## Sr$_{2}$Sc$_{2}$O$_{5}$(010) surface in C2/m, #12, 8.2 Å thick film
HSE results
mean distance to the nearest neighbour: 2.075 Å
distance between the film's outermost nuclei: 6.181 Å
shortest distance between two atoms: 1.900 Å

## Cr5Al in Cmmm, (010) surface, 12.1 Å film
GGA-PBEsol results
remark: doubtful
mean distance to the nearest neighbour: 2.426 Å
distance between the film's outermost nuclei: 10.41 Å
shortest distance between two atoms: 2.338 Å

## Na$_{2}$LiPSe$_{4}$(100) surface in I$\bar{4}$, #82, 7.1 Å thick film
r2SCAN+D3(BJ) results
theoretical smallest direct gap: 2.329 eV

## Rb$_{2}$NiS$_{2}$ in Immm, #71, arsenic incorporated on the sulfur sublattice, with 12.5% arsenic
GGA-PBEsol results
net spin moment of the cell: 1 μB
largest spin moment on one atom: 0.255 μB

## HfRuNiSi$_{2}$ in I$\bar{4}$m2, #119, neutral ruthenium antisite on the hafnium site, 25-atom supercell, elemental reference states
BLYP results
remark: doubtful: it includes the strain energy of another functional's geometry
formation energy: 2.31 eV

## L12 TiPd$_{3}$ in Pm$\bar{3}$m, #221, lithium incorporated on the palladium sublattice, 1 out of 24
r²SCAN results
substitution energy: 1.04 eV

## Ru$_{2}$Rh$_{3}$Pt$_{4}$ in C2/m, #12
r²SCAN results
theoretical band gap: 0.00 eV

## Mg$_{3}$Ni$_{2}$Ga in Fd$\bar{3}$m, #227, neutral gallium monovacancy, 24-atom supercell, elemental reference states
HSE results
remark: doubtful: it includes the strain energy of another functional's geometry
formation energy: 2.75 eV

## RhGaSe$_{3}$, freestanding sheet
DFT-LDA results
electron affinity: 5.00 eV

## Hg2Zn3SeTe4 in R3m, (11-20) surface, 6.5 Å film
HSE results
surface energy: 0.22 J/m2

## ordered Ge$_{0.75}$Si$_{0.25}$C in Cm, #8, phosphorus incorporated on the carbon sublattice (site 3 of 3), 1 out of 16
HSE results
remark: doubtful: it includes the strain energy of another functional's geometry
substitution energy: 0.31 eV

## ZnInPS(11$\bar{2}$0) surface in R3m, #160, 12.0 Å thick film
HSE results
ionization energy: 5.97 eV

## Na4AgCl5 in R-3m, (11-20) surface, 5.9 Å film
BLYP results
electron affinity: 1.88 eV

## EuCdPb(11$\bar{2}$0) surface in P6$_{3}$mc, #186, 7.5 Å thick film
GGA-PBEsol results
work function: 3.76 eV

## HfPd$_{3}$Te$_{7}$Se in P3m1, #156, lead incorporated on the palladium sublattice (site 3 of 3), 1 out of 9
GGA-PBEsol results
density of states within about 0.4 eV of the Fermi level: 0.414 states/eV per atom

## Ta2Nb4As3P3 in C2, Ge substituting for P (next to 3 Nb and 3 Ta), 1 in 9
r2SCAN+D3(BJ)-ATM results
theoretical gap between filled and empty levels: 0.000 eV

## Ag4BiSb in F-43m, Sn substituting for Bi, 1 in 4
DFT-LDA results
remark: doubtful
density of states within about 0.4 eV of the Fermi level: 0.377 states/eV per atom

## TaTi$_{2}$Mo$_{5}$ in P4$_{2}$/mmc, #131
r²SCAN results
density: 9.902 g/cm³
mean distance to the nearest neighbour: 2.737 Å
lattice constant a: 6.326 Å
lattice constant c: 6.339 Å
mean distance from Ti to its 8 nearest neighbours: 2.737 Å

## Rb2NiSb2 in Cmcm
HSE results
mean electron effective mass: 0.28 m_e

## TaMoSe$_{4}$ in Pmma, #51, freestanding sheet, 3L
HISS results
work function: 5.83 eV

## Co$_{2}$Pt$_{5}$Ni$_{3}$ in C2/m, #12
r²SCAN results
remark: doubtful: it includes the strain energy of another functional's geometry
formation energy: -0.14 eV/atom

## Hf$_{2}$Zr$_{5}$C$_{7}$ in R$\bar{3}$m, #166, neutral carbon monovacancy (site 3 of 4), cell size N$_{atoms}$ = 42
HSE results
density of states within about 0.4 eV of the Fermi level: 0.108 states/eV per atom

## CaMgIn(100) surface in P4/nmm, #129, 4.4 Å thick film
r2SCAN+SOC results
density of states within about 0.2 eV of the Fermi level: 0.703 states/eV per atom

## ZrCoPt$_{2}$ in I4/mmm, #139, neutral platinum antisite on the cobalt site, 36-atom supercell, elemental reference states
SevenNet-l3i5 (machine-learned potential) results
formation energy: -0.79 eV

## Sn3SiGe4 in Amm2, neutral Ge-on-Si antisite, 32-atom cell, from the pure elements
r²SCAN results
formation energy: -0.21 eV

## HfMo$_{2}$Ga$_{2}$, film, in (100) orientation,, slab thickness of about 10 Å, indexed in the ordered cell, Ga atoms nearest the surface replaced with In
HSE results
theoretical band gap: 0.00 eV

## W2Mo8Cr in C2/m, (100) surface, 15.3 Å film
GGA-PBEsol results
work function: 4.34 eV

## Ta$_{2}$VNi$_{6}$Zn$_{3}$ in Cmmm, #65
GGA-PBEsol results
bulk modulus: 195 GPa

## CoCuO$_{3}$ in R$\bar{3}$, #148
HSE results
density of states within about 0.4 eV of the Fermi level: 0.548 states/eV per atom

## ordered Zn$_{0.25}$Hg$_{0.75}$S$_{0.5}$Te$_{0.25}$Se$_{0.25}$ in Imm2, #44
N12 results
theoretical band gap: 0.00 eV

## Sr2Au3Bi in Fmmm, neutral Bi vacancy, 36-atom cell
r²SCAN results
mean outward shift of the defect site's first shell of neighbours: -0.091 Å
largest shift of a host atom: 0.136 Å

## ordered PbSe$_{0.5}$Te$_{0.5}$(001) surface in I4$_{1}$/amd, #141, 9.4 Å thick film
HSE results
theoretical smallest direct gap: 0.797 eV
experimental value: bulk PbSe0.5Te0.5 (alloy, Fm-3m): band gap = 0.3 eV (300 K, optical gap)